Simulation summary

matlockite-type BaFI (P4/nmm) was studied in PET-OMat-S+D3(BJ) (machine-learned potential), where its average volume per atom equals 28.9 A^3/atom. As measured, it has a volume of 28.74 Å³/atom (diffraction).
ilmenite-type MnSnO3 (R-3) (at 9 gigapascals) was studied in rigid-ion Morse (force field), where its average volume per atom equals 11.5 A^3/atom. In the lab, MnSnO3 (R-3) at ambient pressure shows a volume of 12.02 Å³/atom (diffraction).
TaVO5 (I4mm) was studied in PET-OMAD-S (machine-learned potential), where its average volume per atom equals 17.0 A^3/atom. When TaVO5 (Pnma) is measured, the volume is 16.19 Å³/atom (diffraction).
ordered CsGe0.5Sn0.5BrCl2 (I4/mmm) was studied in rev-vdW-DF2, where its average volume per atom equals 34.1 A^3/atom.
Within PBE+D3(BJ), 4H-SnS2 (P63mc) is found to have an average volume per atom of 22.6 A^3/atom.
Ag2Cu3InSn2 (Pm) was studied in PET-MAD-S 1.6 (machine-learned potential), where its average volume per atom equals 17.9 A^3/atom.
Within PBEsol, tetragonal ZrAl3 is found to have an average volume per atom of 17.0 A^3/atom. As measured, it has a volume of 17.26 Å³/atom (diffraction).
Within PBE, Nb7Co6 μ phase (+1.5% biaxial strain parallel to (0001)) is found to have an average volume per atom of 14.6 A^3/atom.
GeSi2N4 (P21/m) (at 10 gigapascals) was studied in GFN1-xTB (tight binding), where its average volume per atom equals 11.2 A^3/atom.
Within r2SCAN, Ge2Si (I4/mmm) is found to have an average volume per atom of 19.0 A^3/atom.
FeCo2 (C2/m) (uniaxial [001] strain of -1.5%) was studied in PBEsol, where its average volume per atom equals 10.6 A^3/atom.
ilmenite-type MgGeO3 (R-3) was studied in rigid-ion Morse (force field), where its average volume per atom equals 9.9 A^3/atom. When it is measured, the volume is 9.67 Å³/atom (diffraction).
Within rVV10, SnF2Br2 (Cmmm) (+1.2% biaxial strain parallel to (010)) is found to have an average volume per atom of 28.8 A^3/atom.
Co2Pd2SiGe (P3m1) (-0.75% uniaxial strain along [0001]) was studied in PET-OMat-S (machine-learned potential) (remark: doubtful: it relaxed to a cell whose proportions differ from the given one's by over 8%), where its average volume per atom equals 13.6 A^3/atom.
ordered MoS0.75SeTe0.25 (Pm) (uniaxial [010] strain of -0.5%) was studied in GFN1-xTB (tight binding) (remark: doubtful: it relaxed to a cell whose proportions differ from the given one's by over 8%), where its average volume per atom equals 19.1 A^3/atom.
Within PBE+U, Na2NiV2O7 (P1) is found to have an average volume per atom of 15.3 A^3/atom.